orthorhombic SrLa$_{4}$Al$_{4}$TiO$_{15}$ (Cmmm, no. 65) by r2SCAN shifted to the HSE06 gap => refractive index along the a axis at 589 nm 2.09, index of refraction along b at a wavelength of 589 nm 2.10, refractive index for 589 nm light polarised parallel to the c-axis 2.09
monoclinic NpSnCl$_{5}$ (P2$_{1}$/m, no. 11) by r2SCAN+rVV10 shifted to the HSE06 gap => refractive index n at 41° from [100] (λ = 589 nm) 2.00, n at 589 nm along the indicatrix axis 40° from the crystallographic c axis 2.08, index of refraction along b at a wavelength of 589 nm 2.11
tetragonal SrSeO$_{4}$ (I4$_{1}$/amd, no. 141) by r2SCAN shifted to the HSE06 gap => real part of the refractive index at 589 nm with the electric field perpendicular to c 1.67, refractive index for 589 nm light polarised parallel to the c-axis 1.73
monoclinic Y$_{3}$Ag$_{4}$AlS$_{8}$ (C2/m, no. 12) by r2SCAN+rVV10 shifted to the HSE06 gap => index of refraction along b at a wavelength of 589 nm 2.80, n at 589 nm along the indicatrix axis 28° from the crystallographic c axis 2.82, refractive index n at 11° from [100] (λ = 589 nm) 2.92
tetragonal LiOsWO$_{6}$ (P4$_{2}$nm, no. 102) by r2SCAN shifted to the HSE06 gap => real part of the refractive index at 589 nm with the electric field perpendicular to c 4.23, refractive index for 589 nm light polarised parallel to the c-axis 4.18
tetragonal Tl$_{2}$OsBr$_{6}$ (I4/mmm, no. 139) by r2SCAN+rVV10 shifted to the HSE06 gap => real part of the refractive index at 589 nm with the electric field perpendicular to c 2.55, refractive index for 589 nm light polarised parallel to the c-axis 2.77
trigonal MgCdSeS (P3m1, no. 156) by r2SCAN+rVV10 shifted to the HSE06 gap => real part of the refractive index at 589 nm with the electric field perpendicular to c 2.28, refractive index for 589 nm light polarised parallel to the c-axis 2.31
ZnIn2S4 (I-42m) by r2SCAN shifted to the HSE06 gap => real part of the refractive index at 589 nm with the electric field perpendicular to c 2.46, refractive index for 589 nm light polarised parallel to the c-axis 2.50; vs experimental value: ZnIn2S4 (R3m): refractive index = 2.5 (single crystal, at 480 nm, interference fringes at 10 micrometre wavelength)
Ba2CeCu2Se5 (C2/m) by r2SCAN+rVV10 shifted to the HSE06 gap => n at 589 nm along the indicatrix axis 7° from the crystallographic c axis 2.76, refractive index at 589 nm nearly normal to the bc plane 2.77, index of refraction along b at a wavelength of 589 nm 2.95
CuScS2 (R3m) by r2SCAN shifted to the HSE06 gap => real part of the refractive index at 589 nm with the electric field perpendicular to c 3.16, refractive index for 589 nm light polarised parallel to the c-axis 3.26
K2CuPdF6 (I4/mmm) by r2SCAN shifted to the HSE06 gap => real part of the refractive index at 589 nm with the electric field perpendicular to c 1.85, refractive index for 589 nm light polarised parallel to the c-axis 1.88
monoclinic Cm$_{2}$(CN$_{2}$)$_{3}$ (C2/m, no. 12) by r2SCAN shifted to the HSE06 gap => index of refraction along b at a wavelength of 589 nm 1.92, refractive index n at 3° from [100] (λ = 589 nm) 1.95, refractive index at 589 nm nearly normal to the ab plane 2.74
orthorhombic Na$_{3}$Am$_{2}$(BO$_{3}$)$_{3}$ (Amm2, no. 38) by r2SCAN shifted to the HSE06 gap => refractive index along the a axis at 589 nm 1.75, index of refraction along b at a wavelength of 589 nm 1.74, refractive index for 589 nm light polarised parallel to the c-axis 1.73
trigonal PbMgTeO$_{6}$ (P$\bar{3}$1c, no. 163) by r2SCAN shifted to the HSE06 gap => real part of the refractive index at 589 nm with the electric field perpendicular to c 2.29, refractive index for 589 nm light polarised parallel to the c-axis 2.31
orthorhombic Tl$_{3}$IrF$_{6}$ (Immm, no. 71) by r2SCAN shifted to the HSE06 gap => refractive index along the a axis at 589 nm 1.88, index of refraction along b at a wavelength of 589 nm 1.84, refractive index for 589 nm light polarised parallel to the c-axis 1.88
tetragonal YbCmV$_{2}$O$_{8}$ (I$\bar{4}$m2, no. 119) by r2SCAN shifted to the HSE06 gap => real part of the refractive index at 589 nm with the electric field perpendicular to c 1.93, refractive index for 589 nm light polarised parallel to the c-axis 2.06
Ag3Bi3TiS8 (R-3m) by r2SCAN shifted to the HSE06 gap => real part of the refractive index at 589 nm with the electric field perpendicular to c 3.57, refractive index for 589 nm light polarised parallel to the c-axis 3.88
Cs2La2CeSe6 (C2/m) by r2SCAN+rVV10 shifted to the HSE06 gap => refractive index along c* at a wavelength of 589 nm 2.24, refractive index along the a axis at 589 nm 2.58, index of refraction along b at a wavelength of 589 nm 2.60
monoclinic Cu$_{2}$Al$_{2}$Te$_{3}$Se (C2, no. 5) by r2SCAN+rVV10 shifted to the HSE06 gap => index of refraction along b at a wavelength of 589 nm 3.08, refractive index at 589 nm nearly normal to the ab plane 3.10, refractive index n at 8° from [100] (λ = 589 nm) 3.13
rhombohedral CmH$_{2}$At (R$\bar{3}$m, no. 166) by r2SCAN+rVV10 shifted to the HSE06 gap => real part of the refractive index at 589 nm with the electric field perpendicular to c 2.66, refractive index for 589 nm light polarised parallel to the c-axis 2.62
monoclinic Zn$_{2}$MnV$_{3}$O$_{8}$ (C2/m, no. 12) by r2SCAN+U shifted to the HSE06 gap => refractive index n at 10° from [100] (λ = 589 nm) 2.27, n at 589 nm along the indicatrix axis 24° from the crystallographic c axis 2.66, index of refraction along b at a wavelength of 589 nm 2.90
orthorhombic Ag$_{2}$SiO$_{3}$ (P2$_{1}$2$_{1}$2$_{1}$, no. 19) by r2SCAN shifted to the HSE06 gap => refractive index along the a axis at 589 nm 2.09, index of refraction along b at a wavelength of 589 nm 2.13, refractive index for 589 nm light polarised parallel to the c-axis 2.08
monoclinic PaI$_{3}$Br (C2/m, no. 12) by r2SCAN+rVV10 shifted to the HSE06 gap => n at 589 nm along the indicatrix axis 7° from the crystallographic c axis 1.94, index of refraction along b at a wavelength of 589 nm 2.01, refractive index at 589 nm nearly normal to the bc plane 2.18
triclinic Rb$_{2}$RuBr$_{2}$F$_{4}$ (P$\bar{1}$, no. 2) by r2SCAN shifted to the HSE06 gap => refractive index at 589 nm nearly normal to the ac plane 1.65, refractive index n at 32° from [100] (λ = 589 nm) 1.67, n at 589 nm along the indicatrix axis 38° from the crystallographic c axis 2.04